Cd6S5Se in #156, biaxial ε∥ = +0.8%, (10-10) plane by HSE06@PBE → calculated minimum direct band gap 1.617 eV
3R-WSe2 by LDA → calculated minimum direct band gap 1.724 eV [observed: WSe2 (2H, P63/mmc): smallest direct gap = 1.71 eV (77 K, A exciton transition energy, exciton binding not added)]
Zn2HfSnO6 in #146, biaxial ε∥ = -1%, (0001) plane by PBEsol → strain energy Es 2.403 meV per atom
La2In in #194, biaxial ε∥ = +2%, (0001) plane by r2SCAN → unit-cell parameter a 5.750 Å, unit-cell edge length c 7.079 Å, D_calc 6.433 g/cm3, mean nearest-neighbour (NN) spacing 3.393 Å, shortest In–X distance (X in the first shell) 3.320 Å, first-shell In bond distance (max.) 3.762 Å [observed: unstrained La2In (P63/mmc): a = 5.636, c = 7.065 Å (powder)]